Calculated properties

With GGA-PBEsol, we obtain for Mn3InO6 (space group R3, #146) (remark: not the ground state) a ΔEf of -1.62 eV atom⁻¹.
With LDA, we obtain for ordered Mg0.5Cd0.5Se (space group P3m1, #156) a GH of 15.13 GPa, an E_Hill of 41.51 GPa, a c11 of 76.24 GPa, a c12 of 47.13 GPa and a c13 of 39.61 GPa.
With HSE, we obtain for TaSbO5 (space group I4mm, #107) a calculated lowest direct bandgap of 3.627 eV.
With PBE+D3(BJ), we obtain for ordered In0.75Ga0.25Se (space group P3m1, #156) (-1% uniaxial strain along [1-100]) an E(ε) − E(0) of 0.491 meV atom⁻¹ and a uniaxial stress (+ tensile, − compressive) of -0.576 GPa.
Calculations on TiMo3S8 (space group P-6m2, #187) (-3% biaxial strain in the (0001) plane, other dimensions held) with GFN1-xTB (tight binding) (remark: doubtful: it relaxed to a cell whose proportions differ from the given one's by over 8%) yield an E(ε) − E(0) of 20.03 meV atom⁻¹ and a mean in-plane stress σ∥ (positive = tensile) of -6.443 GPa.
Calculations on a sheet of Hf2ZrTiS8 with GGA-PBE yield an electron effective mass of 0.56 m_0.
With GLLB-SC, we obtain for chalcopyrite ZnSnP2 (space group I-42d) a calculated band-gap energy of 1.67 eV. Experimentally, it has a band gap of 1.45 eV (298 K).
Calculations on RuNi2Si (space group Fm-3m) with GGA-PBE yield a ΔEf of -0.05 eV atom⁻¹.
Calculations on Al2GeSiO7 (space group Cm, #8) with GGA-PBEsol yield an electron effective mass of 0.44 m_0.
Calculations on NbNi3 (space group Pmmn, #59) (+0.75% biaxial strain in the (001) plane) with GGA-PBE yield a DOS within ~0.2 eV of EF of 0.655 states/eV per atom.
With revPBE+SOC, we obtain for luzonite-type In0.25Ga0.75As (remark: doubtful: the gap is so narrow that the bands may be crossed or inverted) a calculated band-gap energy of 0.12 eV. When In0.25Ga0.75As (alloy, F-43m) is measured, the band gap is 1.18 eV (film, strained on GaAs, optical measurement).
Calculations on HfTi2NbO8 (space group Imm2, #44) with WC (remark: doubtful: it includes the strain energy of another functional's geometry) yield a ΔEf of -3.18 eV atom⁻¹.
Calculations on a sheet of GaSe (+1.5% uniaxial strain along a shortest lattice vector) with GGA-PBEsol yield a conduction band minimum below the vacuum level of 3.89 eV.
Calculations on CoFe (space group P-6m2, #187) (-1.5% biaxial strain in the (0001) plane) with SevenNet-l3i5 (machine-learned potential) yield an E(ε) − E(0) of 8.383 meV atom⁻¹ and a mean in-plane stress σ∥ (positive = tensile) of -9.035 GPa.
With GGA-PBEsol, we obtain for K2TaBiO6 (space group P4/mmm, #123) (on the lattice of K2TaNbO6) a DOS within ~0.2 eV of EF of 0.110 states/eV per atom.
Calculations on cubic ZrH2 with LDA yield a DOS within ~0.2 eV of EF of 0.454 states/eV per atom and a ⟨vF⟩ of 2.629 10⁵ m/s.
Calculations on α-LiFeO2-type LiInO2 (+2.4% biaxial strain in the (001) plane, other dimensions held) with GGA-PBEsol yield an ε(0) of 29.2.
Calculations on CdZnS2 (space group P-4m2) with GGA-PBE yield a calculated lowest direct bandgap of 1.345 eV.
Calculations on LaPd2Ge2 (space group I4/mmm) (-4.5% uniaxial strain along [001], other dimensions held) with SevenNet-l3i5 (machine-learned potential) yield an E(ε) − E(0) of 18.69 meV atom⁻¹ and a uniaxial stress (+ tensile, − compressive) of -7.103 GPa.
Calculations on Ni5CuSn6 (space group P-3m1, #164) with GGA-PBEsol yield a crystallographic density Dx of 8.710 g cm⁻³, a mean nearest-neighbor separation of 2.545 Å, a length of lattice vector a of 3.959 Å, a c of 15.02 Å and a mean distance between the nickel site and the 8 closest atoms of 2.573 Å.
Calculations on FeO (space group P42/mmc) with PBE+U (remark: not the ground state) yield a largest atomic spin magnetic moment of 3.771 μ_B. When FeO (Fm-3m) is measured, the ordered moment is 4.03 μB (for Fe, for the composition Fe₀.₉₉O, at 8 K, by neutron diffraction, on a powder).
With PET-OMat-S (machine-learned potential), we obtain for tetragonal HfO2 (at 2 GPa) a cell volume per atom of 11.1 A^3/atom. As measured, HfO2 (P21/c) at ambient pressure has a volume of 11.53 Å³/atom (diffraction).
With PET-MAD-S 1.6 (machine-learned potential), we obtain for β-Y2Si2O7 a cell volume per atom of 13.0 A^3/atom. Experiment gives Y2Si2O7 (C2/m) a volume of 12.91 Å³/atom (100 K, diffraction).
Calculations on ordered ZnS0.5Se0.5 (space group P3m1, #156) (-3% biaxial strain in the (0001) plane) with GGA-PBE yield a length of lattice vector a of 3.830 Å, a c of 6.598 Å, a crystallographic density Dx of 4.791 g cm⁻³, a mean nearest-neighbor separation of 2.365 Å, a minimum first-shell coordination distance d_min of Zn of 2.346 Å and a distance from Zn to its farthest first-shell neighbor of 2.476 Å.